First-principles data

NbPbO3 (space group Pm-3m, #221) / r2SCAN meta-GGA / average volume per atom: 13.4 Å^3/atom
MgAgCsTe2 (space group I-4m2, #119) / r2SCAN+rVV10 / average volume per atom: 32.9 Å^3/atom
FeLi4O5 (space group I4/m, #87) / r2SCAN meta-GGA / average volume per atom: 8.2 Å^3/atom
AlZn7 (space group Fm-3m, #225) / r2SCAN meta-GGA / average volume per atom: 14.6 Å^3/atom
TlLi3Si (space group R3m, #160) / r2SCAN meta-GGA / average volume per atom: 17.1 Å^3/atom
rock-salt CsF (space group Fm-3m) / r2SCAN meta-GGA / average volume per atom: 27.2 Å^3/atom [measured: volume = 27.11 Å³/atom (diffraction)]
MoMgO4 (space group Cmcm, #63) / r2SCAN+rVV10 / average volume per atom: 12.8 Å^3/atom [measured: MoMgO4 (C2/m): volume = 13.23 Å³/atom (293 K, diffraction)]
K2CdSe2O6 (space group R-3m, #166) / r2SCAN meta-GGA / average volume per atom: 16.1 Å^3/atom [measured: volume = 16.14 Å³/atom (298 K, diffraction)]
PbTlK2 (space group I-42m, #121) / r2SCAN+rVV10 / average volume per atom: 37.5 Å^3/atom
1T-TiS2 / r2SCAN+rVV10 / average volume per atom: 19.3 Å^3/atom [measured: volume = 18.96 Å³/atom (diffraction)]
Ca3BN3 (space group P4/mmm, #123) / r2SCAN meta-GGA / average volume per atom: 14.6 Å^3/atom [measured: volume = 14.78 Å³/atom (diffraction)]
BaRuRhN (space group Pmmm) / r2SCAN meta-GGA / average volume per atom: 20.3 Å^3/atom
BiPdPr (space group F-43m, #216) / r2SCAN+rVV10 / average volume per atom: 26.5 Å^3/atom
V2PbO6 (space group R3m, #160) / r2SCAN meta-GGA / average volume per atom: 12.7 Å^3/atom
PbHClF2 (space group P21/m) / r2SCAN+rVV10 / average volume per atom: 15.2 Å^3/atom
Th2GaN2 (space group P4/nmm, #129) / r2SCAN+rVV10 / average volume per atom: 18.0 Å^3/atom
PdNa2P2S6 (space group C2/m, #12) / r2SCAN+rVV10 / average volume per atom: 22.1 Å^3/atom
Ca2BaI6 (space group P-31m, #162) / r2SCAN+rVV10 / average volume per atom: 44.9 Å^3/atom
CuGe2P3 (space group Cc) / r2SCAN meta-GGA / average volume per atom: 19.1 Å^3/atom
Li2KBAs2 (space group I4/mmm, #139) / r2SCAN+rVV10 / average volume per atom: 22.0 Å^3/atom
InBaRbI4 (space group I2_12_12_1, #24) / r2SCAN+rVV10 / average volume per atom: 41.6 Å^3/atom
rock-salt LaSb (space group Fm-3m, #225) / r2SCAN meta-GGA / average volume per atom: 35.3 Å^3/atom [measured: volume = 34.35 Å³/atom (diffraction)]
NiYbGeF (space group P4/nmm, #129) / r2SCAN meta-GGA / average volume per atom: 15.4 Å^3/atom
CdSb-type ZnSb / r2SCAN+rVV10 / average volume per atom: 24.1 Å^3/atom [measured: volume = 24.41 Å³/atom (diffraction)]